EuGeIn₂Si (P4mm, #99), 1 + 1 superlattice / DFT-PBEsol / V/N: 27.7 Å3/atom
S₂Se₂SnZr (Cmm2, #35), 4 + 4 superlattice / PET-OMat-S (machine-learned potential) / V/N: 25.7 Å3/atom
CoCuGe₂Ni (Pm, #6), 2 + 2 superlattice / DFT (r2SCAN) / V/N: 12.7 Å3/atom
AgBiLi₂ (F4̄3m, #216) / DFT-PBE / V/N: 20.0 Å3/atom [lab value: volume = 19.10 Å³/atom (diffraction)]
MgZnS2 (P3m1) / DFT-PBEsol / V/N: 20.9 Å3/atom
B1 NSc / SevenNet-l3i5 (machine-learned potential) / V/N: 11.5 Å3/atom [lab value: volume = 10.94 Å³/atom (diffraction)]
Ag₂CoCu₄Ni (P4/nmm, #129), 2 + 2 superlattice / DFT-PBEsol / V/N: 12.5 Å3/atom
V4C2AsP (P-6m2), 1 + 1 superlattice / DFT (r2SCAN) / V/N: 11.4 Å3/atom
BN₂Sc (P3m1, #156) / DFT-PBEsol / V/N: 10.0 Å3/atom
matlockite-type BaFI / PET-MAD-S 1.6 (machine-learned potential) / V/N: 29.3 Å3/atom [lab value: volume = 28.74 Å³/atom (diffraction)]
half-Heusler CoMnSb / PET-OMat-S (machine-learned potential) / V/N: 16.4 Å3/atom
Ag₂LaO₄Sc (P2/m, #10), 1 + 1 superlattice / DFT-PBEsol / V/N: 16.1 Å3/atom
Al₂GeSiY (P3m1, #156), 3 + 3 superlattice / PET-OMat-S (machine-learned potential) / V/N: 20.6 Å3/atom
AuB₂C₂Li (P3̄m1, #164) / rVV10 / V/N: 10.8 Å3/atom
GaNV₂ MAX phase / DFT-PBE / V/N: 11.8 Å3/atom